## InCs2Sb (space group Amm2)
HSE results
theoretical least direct gap: 0.59 eV
theoretical band gap with spin-orbit coupling: 0.49 eV
theoretical least direct gap with spin-orbit coupling: 0.49 eV

## C8H9FN6O (space group P-1)
HSE results
theoretical least direct gap: 4.16 eV
theoretical band gap with spin-orbit coupling: 4.01 eV

## WZrSr2O6 (space group P-1)
HSE results
theoretical least direct gap: 0.93 eV

## Ga4Te3 (space group Pnnm)
HSE results
theoretical least direct gap: 0.60 eV
theoretical band gap with spin-orbit coupling: 0.55 eV
theoretical least direct gap with spin-orbit coupling: 0.55 eV

## URb2Sb2S6 (space group C2/m)
HSE results
theoretical least direct gap: 2.22 eV

## AgSeH (space group Aem2)
r²SCAN+rVV10 results
theoretical least direct gap: 1.85 eV

## Ca2Ba2Sb2S (space group I4/mmm)
HSE results
theoretical least direct gap: 1.09 eV
theoretical band gap with spin-orbit coupling: 0.88 eV
theoretical least direct gap with spin-orbit coupling: 0.88 eV

## VNi3Se2S2 (space group Cmm2)
HSE results
theoretical least direct gap: 1.37 eV

## Zn2SrBa2P4 (space group C2/m)
HSE results
theoretical least direct gap: 0.55 eV
theoretical band gap with spin-orbit coupling: 0.48 eV
theoretical least direct gap with spin-orbit coupling: 0.55 eV

## UTlK2S4 (space group P2/m)
HSE results
theoretical least direct gap: 1.66 eV

## Dy2C3O9 (space group I213)
HSE results
remark: 4f levels left out
theoretical least direct gap: 7.86 eV

## NaBeCl3 (space group P-1)
HSE results
theoretical least direct gap: 7.15 eV
theoretical band gap with spin-orbit coupling: 7.09 eV

## SnMgBaAs2 (space group Cmc21)
r²SCAN+rVV10 results
theoretical least direct gap: 1.30 eV
theoretical band gap with spin-orbit coupling: 0.93 eV

## MgHgS2 (space group Pna21)
HSE results
theoretical least direct gap: 2.36 eV
theoretical band gap with spin-orbit coupling: 2.35 eV
theoretical least direct gap with spin-orbit coupling: 2.35 eV

## strontium metaborate (SrB2O4) (space group Pbcn)
GW (G0W0 from r²SCAN) results
theoretical least direct gap: 8.33 eV
quasiparticle weight at valence top: 0.80
quasiparticle weight at conduction bottom: 0.87
theoretical band gap with spin-orbit coupling: 8.25 eV
theoretical least direct gap with spin-orbit coupling: 8.33 eV

## SnPtS (space group P213)
HSE results
theoretical least direct gap: 1.48 eV
theoretical band gap with spin-orbit coupling: 1.11 eV
theoretical least direct gap with spin-orbit coupling: 1.43 eV

## Sr6FeC2N7 (space group P21212)
HSE results
theoretical least direct gap: 1.68 eV

## C6H15Cl2N (space group P-1)
r²SCAN+rVV10 results
theoretical least direct gap: 5.02 eV

## C8H18BrLiN2O4 (space group Fdd2)
HSE results
theoretical least direct gap: 5.88 eV
theoretical band gap with spin-orbit coupling: 5.74 eV
theoretical least direct gap with spin-orbit coupling: 5.74 eV

## PaIn2Br4Cl2 (space group C2/m)
HSE results
theoretical least direct gap: 2.97 eV

## Ba3Ge2B6O16 (space group P-1)
HSE results
theoretical least direct gap: 6.41 eV
theoretical band gap with spin-orbit coupling: 6.30 eV

## Tl2Sc2NpS6 (space group C2/m)
HSE results
theoretical least direct gap: 2.18 eV

## CaGa2O4 (space group Pna21)
HSE results
theoretical least direct gap: 4.87 eV
theoretical band gap with spin-orbit coupling: 4.87 eV

## UCu2RbBr8 (space group P-1)
HSE results
theoretical least direct gap: 0.23 eV

## InCuSiS4 (space group I-4)
HSE results
theoretical least direct gap: 2.80 eV
theoretical band gap with spin-orbit coupling: 2.71 eV

## SrTe2 (space group I4/mcm)
HSE results
theoretical least direct gap: 2.07 eV
theoretical band gap with spin-orbit coupling: 0.83 eV
theoretical least direct gap with spin-orbit coupling: 1.94 eV

## SiO2 (space group P6222)
HSE results
theoretical least direct gap: 7.69 eV
theoretical band gap with spin-orbit coupling: 7.50 eV
measured: SiO2 (P42/mnm): optical gap = 8.75 eV (single crystal, 290 K, optical absorption threshold); SiO2 (quartz, P3121): band gap = 9.0 eV (approximate)

## β-lead fluoride
HSE results
theoretical least direct gap: 5.86 eV
theoretical band gap with spin-orbit coupling: 5.34 eV
theoretical least direct gap with spin-orbit coupling: 5.47 eV
measured: band gap = 5.84 eV (298 K, reflectance)

## KNF6 (space group R-3m)
HSE results
theoretical least direct gap: 4.43 eV
theoretical band gap with spin-orbit coupling: 4.32 eV

## RhTlO2 (space group P21/m)
r²SCAN+rVV10 results
theoretical least direct gap: 0.50 eV
theoretical band gap with spin-orbit coupling: 0.12 eV

## IrCo2Br8 (space group P-1)
HSE results
theoretical least direct gap: 0.80 eV

## Os3PuK2O12 (space group C2)
HSE results
theoretical least direct gap: 0.60 eV